compound	symmetry	system	lab value	theory	result
Ba3 Sb1	Pm-3m	-	-	GGA-PBE	magnetic moment 0.00 μB per atom
Mo1 Ni2 P3	P-6m2	-	-	r²SCAN	centre of the filled Mo d states -3.55 eV
Bi1 O4 Pd3	Pm-3n	-	-	r2SCAN+rVV10	magnetic moment 0.00 μB per atom
Cs2 Pb1 Zn1	Cmcm	-	-	DD-RSH-CAM with spin-orbit coupling	theoretical band gap 0.90 eV
Nb1 Ni1 Sn1	F-43m	-	-	r²SCAN	magnetic moment 0.00 μB per atom
As1 Eu1 Li1	Pnma	U: 5, valence: 2	-	r2SCAN+U, with Eu²⁺ and U = 5 eV	position of the highest filled 4f level by r2SCAN+U -1.4 eV; position of the lowest empty 4f level by r2SCAN+U 8.7 eV
Cs3As (caesium arsenide)	Im-3	-	Cs3As (P63cm): volume = 46.77 Å³/atom (293 K, diffraction)	r2SCAN+rVV10	volume 71.4 Å³ per atom
Ti3VCo2B4	Cmmm	-	-	r²SCAN	formation energy -0.78 eV per atom
α-calcium borohydride	Fddd	-	Ca(BH4)2 (phase not stated): density = 1.069 g/cm³	HSE	theoretical least direct gap 6.36 eV; density 1.09 g/cm³; energy above competing phases -106 meV/atom
ThCoRuB2	C2/c	-	-	r²SCAN	shear modulus 50 GPa; Young's modulus 139 GPa
Ba2 Bi1 Cu1 Se4	I-42d	-	-	r2SCAN+rVV10	theoretical band gap 0.93 eV
CaF2·6H2O	R-3	-	-	r2SCAN+D3	magnetic moment 0.00 μB per atom
Bi2 Ge1 O8 Te1	P-1	-	-	r²SCAN	energy above competing phases 23 meV/atom
As2 Fe1 Ge1	I-42d	double counting: fixed, kelvin: 600	-	PBEsol+DMFT at 600 K with a fixed double counting	magnetic ions' share of the states at the poorer edge of the gap by DMFT, taken as 0 if there is no gap or a wide band sets it 0.0 %
AuCu3-type ScIn3	Pm-3m	-	-	r²SCAN	density 7.14 g/cm³; cohesive energy 3.20 eV/atom; states at Fermi level 0.52 per eV per atom
Re1 S5 Se1 Ta2	Cm	-	-	r2SCAN+rVV10	magnetic moment 0.00 μB per atom
LiFeO2 (lithium iron(III) oxide)	I-42d	transition: Néel	LiFeO2 (I41/amd): Néel temperature = 295 K (from the magnetic susceptibility)	r2SCAN+U fit to orders, Monte Carlo	Néel temperature by the fit to orders 693 K
Eu1 Ir1 Sn2	Cmcm	-	-	r²SCAN	density 10.43 g/cm³; energy above competing phases -40 meV/atom; cohesive energy 4.61 eV/atom; states at Fermi level 0.54 per eV per atom
C1 Cl2 O1 Pt1	P-1	-	-	r2SCAN+D4	magnetic moment 0.00 μB per atom
FePO4 (iron(III) phosphate)	P63	-	FePO4 (α, P3121): density = 3.05 g/cm³	r2SCAN+U	density 2.02 g/cm³; energy above competing phases 38 meV/atom
tetragonal lithium amide	-	-	-	GGA-PBE	magnetic moment 0.00 μB per atom
MgF2	I4/m	-	MgF2 (P42/mnm): volume = 10.87 Å³/atom (diffraction)	HSE	volume 13.6 Å³ per atom
Rb2FeO4 (rubidium ferrate)	P-3m1	-	-	r2SCAN+U	density 3.61 g/cm³; energy above competing phases 47 meV/atom
Fe1 Hf2 Re3	P63/mmc	-	-	r²SCAN	formation energy -0.41 eV per atom